Y2Zr2O5Se2 (I4/mmm), at 4 GPa
functional: r2SCAN meta-GGA
average electron effective mass: 0.69 m_0

hexagonal trisodium antimonide
functional: GW (G0W0@PBEsol)
calculated energy band gap: 1.02 eV
experimental value: band gap 1.1 eV (hexagonal, Na3As type, n-type)

CaTiO₃ (calcium titanium trioxide) (R3̄)
functional: DFT (PBEsol)
calculated direct band gap: 3.689 eV
experimental value: CaTiO3 (orthorhombic perovskite, Pnma): smallest direct gap 3.5 eV (Gamma-Gamma, approximate)

SnHgS2 (P4/mmm)
functional: MACE-MPA-0 (machine-learned potential)
remark: without LO-TO splitting
ω_max(Γ): 158 1/cm

rock-salt magnesium selenide (Fm3̄m)
functional: DFT (PBE)
G_Hill: 41.73 GPa
aggregate Young's modulus Y (VRH): 102.0 GPa
C11: 115.2 GPa
C12: 34.16 GPa
C44: 42.54 GPa

SnCuO₂ (P4mm)
functional: DFT-LDA
remark: doubtful
DOS at EF: 0.465 states/eV per atom
⟨vF⟩: 3.252 10⁵ m/s

Ni₇Ru (Im3̄m)
functional: SevenNet-l3i5 (machine-learned potential)
cell volume per atom: 11.2 A^3/atom

hexagonal gadolinium(III) oxide, -2% uniaxial strain along [11-20]
functional: MACE-MPA-0+D3(BJ) (machine-learned potential)
strain energy Es: 1.397 meV atom⁻¹
uniaxial tensile stress (negative in compression): -1.505 GPa

Nb₄AsP₃ (Cc), Cc order with 38% unlike pairs
functional: DFT-LDA
remark: doubtful: it includes the strain energy of another functional's geometry
energy relative to the C2 ordering: -5.921 meV atom⁻¹

Ca₂MoFeSi₂ (P4̄m2), at 1.5 GPa
functional: DFT (PBEsol)
calculated energy band gap: 0.00 eV

α-Bi₂SeO₅, +0.5% uniaxial strain along [001]
functional: optB88-vdW
direction-averaged hole mass mh (harmonic mean): 1.634 m_0

YGa₂AlN₄ (Pm)
functional: PET-OMat-S (machine-learned potential)
G_Hill: 66.15 GPa
aggregate Young's modulus Y (VRH): 172.2 GPa

Ga₂SeS (R3m)
functional: PBE+D3(BJ)
density: 4.551 g/cm3
average nearest-neighbor distance: 2.409 Å
cell length a: 3.681 Å
c lattice constant: 23.36 Å
⟨d⟩ from the Ga site to its 4 NNs: 2.419 Å

InGaAlAs₃ (P3m1)
functional: r2SCAN+D3(BJ)
direction-averaged hole mass mh (harmonic mean): 0.141 m_0

cubic hafnium dioxide
functional: DFT (PBEsol)
direction-averaged hole mass mh (harmonic mean): 0.716 m_0

Sc3In2N5 (I4/mmm), +2% biaxial strain in the (001) plane
functional: DFT (PBEsol)
(001) out-of-plane strain: -1.481 %

Si₂GeO₆ (C222), -2% biaxial strain in the (010) plane
functional: r2SCAN meta-GGA
average electron effective mass: 0.54 m_0

Ti₂Nb₂CN₃ (Pmmm), -1% uniaxial strain along [010]
functional: DFT (PBEsol)
near-Fermi-level density of states (DOS, window half-width ≈ 0.2 eV): 0.399 states/eV per atom
strain energy Es: 2.264 meV atom⁻¹
uniaxial tensile stress (negative in compression): -6.697 GPa

WMo3Te8 (Imm2), -1% uniaxial strain along [100]
functional: rev-vdW-DF2
cell length a: 3.500 Å
unit-cell edge length b: 28.20 Å
c lattice constant: 6.134 Å
density: 8.189 g/cm3
average nearest-neighbor distance: 2.728 Å
shortest W–X distance (X in the first shell): 2.732 Å

RbYCdN₂ (P4̄m2)
functional: PET-MAD-S 1.6 (machine-learned potential)
B0: 42 GPa

InScSTe2, sheet, -1% biaxial strain in its plane
functional: LAK
remark: doubtful
IP: 5.19 eV

Al₄TeSe₂S (P3m1)
functional: r2SCAN+D3(BJ)
calculated direct band gap: 1.806 eV

Ti3GeO8 (P2/m)
functional: DFT (PBE)
density: 4.562 g/cm3
average nearest-neighbor distance: 1.937 Å
cell length a: 4.611 Å
unit-cell edge length b: 2.944 Å
c lattice constant: 9.230 Å
∠(a, c) of the conventional cell: 90.22 degrees

1T-hafnium(IV) selenide, +2% biaxial strain in the (0001) plane
functional: GW (G0W0@PBEsol)
calculated direct band gap: 1.993 eV
experimental value: unstrained HfSe2 (1T, P-3m1): smallest direct gap 2.02 eV (reflectivity)